Computed values

compound	symmetry	system	method	remark	result	expt.
trigonal CrW2Ni9	P-3m1, no. 164	-	r2SCAN	-	density 11.36 g/cm³; mean distance to the nearest neighbour 2.518 Å; lattice constant a 5.082 Å; lattice constant c 6.196 Å; mean distance from Cr to its 12 nearest neighbours 2.550 Å; mean distance from W to its 12 nearest neighbours 2.531 Å	-
trigonal Li5Ga4	P-3m1, no. 164	-	AM05	doubtful: it includes the strain energy of another functional's geometry	energy of formation -0.33 eV per atom	-
rhombohedral InAl3Sb2As2	R3m, no. 160	-	vdW-DF2	-	bulk modulus 42 GPa	-
Sr2TiO3F2	P4/nmm	-	SevenNet-l3i5 (machine-learned potential)	-	shear modulus (Hill average) 35.06 GPa; Young's modulus (Hill average) 93.04 GPa; elastic constant C11 154.2 GPa; elastic constant C12 62.96 GPa; elastic constant C13 69.20 GPa; elastic constant C33 106.4 GPa	-
rhombohedral Cd2Zn3STe4	R3m, no. 160	-	r2SCAN	without LO-TO splitting	top optical phonon 307 cm⁻¹	-
rhombohedral CsLaO2	R-3m, no. 166	-	PBEsol	-	long-wavelength refractive index (mean over directions) 2.041; birefringence (extraordinary less ordinary index) -0.093	-
orthorhombic In6PSb5	C222, no. 21	-	LDA	doubtful: it includes the strain energy of another functional's geometry	energy of formation -0.11 eV per atom	-
orthorhombic MgRhPtAu	Pmmm, no. 47	-	PBEsol	-	energy of formation -0.35 eV per atom	-
L12 Cu3Ag	Pm-3m, no. 221	-	MS2	-	volume 12.7 Å³ per atom	-
tetragonal CsPb2F5	I4/mmm, no. 139	-	r2SCAN	-	calculated smallest direct gap 4.168 eV	-
rhombohedral SnGeSb2Te5	R3m, no. 160	-	rVV10	-	bulk modulus 31 GPa	-
rhombohedral KNbCl6	R-3, no. 148	at 8 GPa	PBEsol	-	calculated band gap 1.76 eV	-
rhombohedral CrCl3	R-3c, no. 167	on the lattice of MoCl3	PBEsol	-	lowest optical phonon at the zone centre (negative if imaginary) 108.8 cm⁻¹	-
CsLiS	P-6m2	-	PBEsol+D3(BJ)	-	energy of formation -1.43 eV per atom	-
AlGaP2Te6Se2	P1	-	r2SCANh	-	volume 32.3 Å³ per atom	-
trigonal SrCaPCl	P3m1, no. 156	-	PBEsol	-	shear modulus (Hill average) 11.56 GPa; Young's modulus (Hill average) 31.42 GPa; elastic constant C11 64.31 GPa; elastic constant C12 21.51 GPa; elastic constant C13 24.53 GPa	-
1T-VSe2	-	-	rVV10	without LO-TO splitting	top optical phonon 308 cm⁻¹	-
rhombohedral La2InFeO6	R-3, no. 148	-	PBEsol	not the ground state	net moment 0.50 μB per atom	-
cubic Sr3CaSO3	Pm-3m, no. 221	-	HSE06	-	calculated band gap 4.08 eV	-
hexagonal N	P6_3/mmc, no. 194	+4.5% uniaxial strain along [11-20], other dimensions held	DD-PBE0	-	calculated band gap 14.66 eV	N2 (Pa-3): optical gap = 8.5 eV (film, 6 K, VUV absorption)
tetragonal CuInSnS4	I-4, no. 82	-	PET-OMAD-S+D3(BJ) (machine-learned potential)	-	energy of formation -0.52 eV per atom	-
Pd2Au	Immm	-	r2SCAN	-	volume 15.8 Å³ per atom	-
trigonal RbAu3Te2	P-3m1, no. 164	-	mBEEF	doubtful: it relaxed to a cell whose proportions differ from the given one's by over 8%	energy of formation -0.54 eV per atom	-
hexagonal RbYS2	P6_3/mmc, no. 194	+0.75% biaxial strain in the (10-10) plane	HSE06	-	lattice constant c 15.43 Å; density 3.585 g/cm³; mean distance to the nearest neighbour 2.909 Å; shortest distance from S to its first shell of neighbours 2.764 Å; longest distance from S to its first shell of neighbours 2.776 Å; strain normal to the (10-10) plane -0.425 %	-